Simulation summary

## cubic LuPb (Pm-3m)
DFT-r2SCAN results
net magnetization: 0.00 μ_B/atom

## hexagonal TiV2S3 (P6_3/mmc)
DFT-PBE results
formation enthalpy: -1.07 eV per atom

## hexagonal BaAuP (P6_3/mmc)
DFT-HSE06 results
density: 7.89 g/cm³
formation energy with respect to competing phases: -82 meV/atom

## tetragonal BaBr6 (I4/mcm)
DFT-r2SCAN results
cell volume per atom: 37.9 Å³ per atom

## hexagonal ThNi2Pt3 (P6/mmm)
DFT-r2SCAN results
density: 15.64 g/cm³
formation energy with respect to competing phases: 27 meV/atom
E_coh per atom: 6.12 eV per atom
N(EF): 0.88 per eV per atom

## orthorhombic Y3Mn2N5 (Immm)
DFT-r2SCAN results
cell volume per atom: 12.5 Å³ per atom

## Bi2GeO5 (Cmc21)
DFT-r2SCAN results
cell volume per atom: 14.7 Å³ per atom
experimental value: volume = 14.46 Å³/atom (diffraction)

## triclinic As8P8Te4 (P-1)
DFT-r2SCAN results
density: 3.96 g/cm³
E_coh per atom: 2.94 eV per atom

## orthorhombic Sr3CaBi2 (Immm)
DFT-r2SCAN results
shear modulus G: 22.8 GPa
tensile modulus: 55 GPa

## trigonal CdFeInS4 (P3m1)
DFT-r2SCAN results
net magnetization after relaxing the spin orientations: 0.00 T
net magnetisation per magnetic atom with non-collinear spins allowed: 0.00 μ_B

## triclinic H3IO2 (P-1)
r2SCAN+D4 results
ε(0): 5.2

## rhombohedral CdThBr6 (R3)
r2SCAN+D4 results
formation enthalpy: -1.60 eV per atom

## NdHfN2 (Fd-3m)
DFT-PBE results
density: 10.36 g/cm³
formation energy with respect to competing phases: 15 meV/atom
N(EF): 0.19 per eV per atom

## orthorhombic Nb3B4 (Immm)
DFT-r2SCAN results
shear modulus G: 213.8 GPa
tensile modulus: 513 GPa

## monoclinic CoRe2O8 (C2/m)
r2SCAN+rVV10 results
density: 5.95 g/cm³
formation energy with respect to competing phases: -31 meV/atom
E_coh per atom: 5.65 eV per atom
experimental value: CoRe2O8 (phase not stated): density = 5.33 g/cm³

## Be2NbN3 (Cc)
r2SCAN, harmonic results
r2SCAN-calculated lowest optical vibrational frequency at Γ (minus sign for imaginary modes): 115 1/cm
max. phonon frequency at q = 0 (r2SCAN, without NAC): 851 1/cm
softest cell-doubling zone-boundary phonon in r2SCAN (imaginary frequencies given as negative): 103 1/cm
phonon ω_min (r2SCAN, negative if imaginary, else 0): 0 1/cm
highest r2SCAN phonon frequency: 998 1/cm
⟨ωph⟩ (r2SCAN): 516 1/cm